Simulation summary

- rutile VO2: PBE DOS at the Fermi level 0.495 states/eV per atom, near-EF spin polarization 99.97 %, largest atomic spin magnetic moment 1.034 μ_B, structural energy difference relative to the I4/m form -34.55 meV per atom
- Ta2MoCN2 in Amm2: PBE V/N 11.5 Å³ per atom
- Cu2InScO4 (copper indium scandium oxide) in P-31m, uniaxial strain ∥ [0001]: +3%: CHGNet 0.3.0+D3(BJ) (machine-learned potential) strain energy Es 7.572 meV per atom, uniaxial normal stress (compression negative) 6.349 GPa
- KCuVN2 (potassium copper vanadium nitride) in P-4m2: r2SCAN electronic density of states near the Fermi level (within about 0.2 eV) 0.252 states/eV per atom, near-EF spin polarization 96.21 %, largest atomic spin magnetic moment 1.105 μ_B
- AuAlAsI in R3m, under biaxial strain of -0.8% in the (0001) plane: PET-MAD-S 1.6 (machine-learned potential) V/N 27.3 Å³ per atom
- C15 LuAl2, at the lattice parameters of ScAl2: PBE average nearest-neighbor distance 2.837 Å, mean bond length between the Lu site and its 16 nearest neighbours 3.180 Å
- Sn2Si7C in P1: r2SCAN unit-cell edge length a 3.822 Å, unit-cell edge length b 5.447 Å, c lattice constant 10.21 Å, theoretical density 3.680 g/cm3, average nearest-neighbor distance 2.236 Å, shortest center-to-vertex distance in the Si coordination polyhedron 1.919 Å
- InAu2PbSn2 intermetallic in R3m: r2SCAN electronic density of states near the Fermi level (within about 0.2 eV) 0.345 states/eV per atom
- Hf2ZrS6 in R-3, +0.75% biaxial strain in the (0001) plane: PBE+D3(BJ) mh* (harmonic average over directions) 0.653 m₀, strain energy Es 1.154 meV per atom, average in-plane stress (tensile positive) 1.218 GPa
- B2 AgGd in Pm-3m: r2SCAN V/N 24.3 Å³ per atom; vs measured: volume = 24.11 Å³/atom (diffraction)
- BiSb3S3Te3, sheet, +6% biaxial strain in its plane: HSE06 (remark: doubtful) CBM depth below vacuum 4.73 eV
- MgAuBi in P4/nmm: PBE electronic density of states near the Fermi level (within about 0.2 eV) 0.246 states/eV per atom